Computed values

| formula | space group | case | experimental value | method | remark | calculated VBM–CBM gap [eV] |
|---|---|---|---|---|---|---|
| SnPb3CGe3 | Amm2 | - | - | r²SCAN | - | 0.0 |
| γ-CuI | - | - | band gap 3.12 eV (γ, zincblende, 0 K, direct) | PBEsol0 | doubtful: the pseudopotential, basis or grid may have caused an error | 2.8 |
| TiZrCa₂O₆ | C2/m, monoclinic | - | - | GGA-PBE | - | 2.8 |
| zinc blende SiGe (110) | - | H-terminated 7.9 Å slab | Si0.5Ge0.5 (alloy, amorphous): optical gap 1.43 eV (film, hydrogenated a-Si,Ge:H, about 50 at.% Ge, magnetron sputtered, Tauc plot) | WC | - | 1.2 |
| ellisite (Tl₃AsS₃) | - | - | - | GGA-PBE | - | 1.1 |
| AlGa₂In₂PAs₄ | Cm, monoclinic | - | - | r²SCANh | - | 1.4 |
| IrO₂ (100) | P4₂/mnm, tetragonal | film thickness 9.1 Å | bulk IrO2 (rutile, P42/mnm): band gap 0 eV (metallic, no gap) | GGA-PBEsol | - | 0.0 |
| ZnTe (110) | - | film thickness 8.7 Å | bulk ZnTe (sphalerite, F-43m): band gap 2.25 eV (at Γ) | HSE | - | 2.6 |
| rutile MgF2 | P42/mnm | (100) surface, 4.6 Å film | bulk MgF2 (P42/mnm): band gap 12.0 eV | HSE06@PBE | - | 8.7 |
| HfZr2Se6 | C2/m | sheet, 1 layer | - | GLLB-SC | - | 1.1 |
| Ti₂LaKO₆ (100) | I4̄2m, tetragonal | film thickness 5.5 Å | - | LDA | - | 3.1 |
| TlCl (001) | Fm3̄m, cubic | film thickness 13.1 Å | bulk TlCl (Pm-3m): band gap 3.2 eV (single crystal, luminescence excitation spectra) | GGA-PBE | - | 3.0 |
| Ga₂TeSe | R3m, rhombohedral | - | GaTe0.5Se0.5 (alloy, monoclinic, C2/m): band gap 1.8 eV (nanostructure, photoluminescence) | HSE06@PBE | - | 1.0 |
| CoMnCTe | Pmn21 | - | - | r²SCAN | - | 0.0 |
| Pb4SnS2Se3 | R-3m | (11-20) surface, 6.5 Å film | - | GGA-PBE | - | 0.2 |
| ilmenite-type LiNbO3 | R-3 | - | LiNbO3 (R3c): band gap 4.0 eV (approximate) | GW (G0W0 from PBE) | - | 5.7 |
| ZrGeO4 | I41/a | (001) surface, 10.5 Å film | - | HSE06@PBE | - | 5.9 |
| 4H-SnS₂ | - | 2D slab, 2-layer-thick film | bulk SnS2 (4-layer polytype, P63mc): band gap 2.22 eV (optical absorption) | PBE+D3 | - | 1.4 |
| AlBN₂ (010) | Pmc2₁, orthorhombic | film thickness 5.0 Å | - | GGA-PBE | - | 1.9 |
| WNbS₂Te₂ | Cm, monoclinic | 2D slab, 2-layer-thick film | - | LDA | - | 0.0 |
| AlCoNa₂O₄ | C2/m, monoclinic | - | - | PBEsol0 | - | 5.1 |
| Li (001) | Fm3̄m, cubic | film thickness 6.5 Å | bulk Li (bcc, Im-3m): band gap 0 eV (a metal, no gap) | WC | - | 0.0 |
| WRb₄SeO₆ | P3, trigonal | - | - | HSE | - | 3.8 |
| ZnMg₂O₃ | - | (101̄0) surface slab, approximately 10 Å thick, {211} in cubic notation, with calcium replacing the outermost magnesium | - | PBE+D3 | - | 0.6 |